- trigonal ordered CdS₀.₇₅Se₀.₂₅ [P3m1, trigonal]: PET-OMAD-S (machine-learned potential) average volume per atom 26 Å3/atom
- Zn2SSe [R3m]: PET-OMat-S (machine-learned potential) average volume per atom 22 Å3/atom
- MnTe [P63/mmc]: SevenNet-l3i5 (machine-learned potential) (remark: doubtful: it relaxed to a cell whose proportions differ from the given one's by over 8%) average volume per atom 23 Å3/atom; vs measured: MnTe (Fm-3m): volume 26.73 Å³/atom (diffraction)
- orthorhombic GaAl₂N₃ [Immm, orthorhombic]: PET-MAD-S 1.6 (machine-learned potential) average volume per atom 9 Å3/atom
- orthorhombic AgKTa₂S₆ [Cmmm, orthorhombic]: DFT-r2SCAN average volume per atom 21 Å3/atom
- CoB [Pnma], at 2.5 GPa: DFT-r2SCAN average volume per atom 8 Å3/atom; vs measured: CoB (Pnma) at ambient pressure: volume 7.86 Å³/atom (diffraction)
- rhombohedral CoNi₃Ge₄ [R3, rhombohedral]: DFT-PBEsol average volume per atom 12 Å3/atom
- Cs2HfCl6 [Fm-3m]: DFT-PBE average volume per atom 34 Å3/atom
- orthorhombic Rb₂MnTe₂ [Ibam, orthorhombic], -0.75% biaxial strain in the (001) plane: PET-OMat-S (machine-learned potential) average volume per atom 41 Å3/atom; vs measured: unstrained Rb2MnTe2 (Ibam): volume 39.08 Å³/atom (diffraction)
- tetragonal CdSMoO₆ [P-42₁m, tetragonal]: rev-vdW-DF2 average volume per atom 13 Å3/atom
- InGa5N4As2 [Cm], +3% uniaxial strain along [010]: DFT-PBEsol average volume per atom 15 Å3/atom
- SnTiO4 [Pmn21]: SevenNet-l3i5 (machine-learned potential) average volume per atom 12 Å3/atom